First-principles data

Formula	Symmetry	Case	Method	Remark	Result	experiment
Ti3PtSi4	Pm	+1.5% uniaxial strain along [010]	PBE	-	lattice parameter a 4.950 Å; b lattice parameter 3.788 Å; c 6.392 Å; ρ_calc 6.251 g/cc; mean NN distance 2.490 Å; shortest Si–X distance (X in the first shell) 2.454 Å	-
MnNi2Ge2	Cmcm	+1.8% shear strain between [010] and [100]	PET-OMat-S (machine-learned potential)	-	E_strained − E_unstrained 0.642 meV atom⁻¹; shearing stress (τ) 0.809 GPa	-
LiGaO2	P4_12_12	-	MACE-MPA-0 (machine-learned potential)	-	elastic modulus C44 46.72 GPa; polycrystalline Poisson's ratio ν (Hill average) 0.285; aggregate compressional wave velocity VP 6.076 km/s; shear sound speed (polycrystalline) 3.333 km/s; elastic Debye temperature θD 487.0 K	LiGaO2 (orthorhombic, class 2mm, Pna21): transverse speed of sound = 3500 m/s (piezoelectrically stiffened shear mode v4D)
RuNi3Si4	R3	-	PBEsol	-	average DOS within approximately ±0.2 eV of the Fermi level 0.329 states/eV per atom	-
TaPt3S2Se6	Pm	-1% biaxial strain in the (010) plane	PBE+D3(BJ)	-	E_strained − E_unstrained 1.442 meV atom⁻¹; mean in-plane stress σ∥ (positive = tensile) -1.145 GPa	-
Ni3Sb2PCl	C2	-	r2SCAN+rVV10+SOC	-	average DOS within approximately ±0.4 eV of the Fermi level 0.484 states/eV per atom	-
MnCr2Co	P3m1	-	PBE	-	average DOS within approximately ±0.2 eV of the Fermi level 1.368 states/eV per atom; mean magnitude of the group velocity on the Fermi surface 2.278 10⁵ m/s	-
InGa2AlSb4	Cm	-	r2SCAN	-	average Sb-site bond length (4 nearest neighbors) 2.709 Å	-
Co3Ni5Si3Ge	Pm	+1.12% shear strain between [001] and [100]	PBE	-	calculated energy band gap 0.0 eV	-
Pt3NiSi4	Pm	-	PBE	-	formation energy per atom -0.6 eV atom⁻¹	-
Al2AsSb	P3m1	-	PBE	-	lowest optical phonon frequency at Γ (imaginary shown as negative) 56.33 cm⁻¹	-
HfSiC2	P3m1	-	LDA	-	harmonic mean of the directional hole effective masses 1.040 m0	-
Li8PtO6	R-3	at 2.5 GPa	r2SCAN	-	electron effective mass m* 3.11 m0	-
WSi3O8	C2	-	PBEsol	-	calculated direct gap Eg,dir 1.376 eV	-
Sn2Se3S	R-3m	-	MACE-MPA-0 (machine-learned potential)	-	volume 27 A^3/atom	-
SnPbSi2O8	Imm2	-	MACE-MPA-0 (machine-learned potential)	-	volume 11 A^3/atom	-
HfMoCN	P3m1	-3.6% biaxial strain in the (0001) plane	r2SCAN	-	volume 11 A^3/atom	-
Hf2Ti2C3N	R3m	-	LDA	-	volume 11 A^3/atom	-
V6GaSn	Pm-3	spins alternating (111) planes	SCAN	-	net magnetization 0.3 μ_B/atom	-
ZrTa2W2Cr	C2/m	-	PBE	-	average DOS within approximately ±0.2 eV of the Fermi level 0.505 states/eV per atom	-
zinc-blende InSb	-	+1% uniaxial strain along [111], other dimensions held	PBE+D3	-	E_strained − E_unstrained 0.824 meV atom⁻¹; applied uniaxial stress (σ > 0 for tension) 0.743 GPa	-
Fe2CoPd	P4/mmm	-	PBEsol	-	formation energy per atom 0.1 eV atom⁻¹	-
CdZnTe2	Cm	-1.5% biaxial strain in the (001) plane	r2SCAN	-	volume 31 A^3/atom	-
YSc2In3N6	Cm	+2.4% biaxial strain in the (001) plane, other dimensions held	PBE	-	calculated direct gap Eg,dir 1.193 eV	-
HfWS2Se2	P3m1	-	LDA+SOC	-	average DOS within approximately ±0.2 eV of the Fermi level 0.177 states/eV per atom	-
GeSiO4	P2_1	-0.5% biaxial strain in the (001) plane	HSE06@PBE	-	calculated direct gap Eg,dir 6.098 eV	-
BiVS4	P2/m	-	PBE+D3(BJ)	-	volume 20 A^3/atom	-
NaCl-type RbI	-	-	PBEsol0	-	calculated direct gap Eg,dir 5.293 eV	band gap = 6.3 eV (NaCl structure)
epsilon-TiO	-	-	GFN1-xTB (tight binding)	-	volume 10 A^3/atom	TiO (Fm-3m): volume = 9.11 Å³/atom (diffraction)
SrMg2Bi2	P-3m1	-	GW (G0W0@PBE)	-	calculated direct gap Eg,dir 0.975 eV	-
CdZn2Te3	P3m1	-	LDA	-	calculated direct gap Eg,dir 0.838 eV	-
Pt2Al3	P-3m1	-	PBE	without LO-TO splitting	highest optical phonon frequency at Γ 343 cm⁻¹	-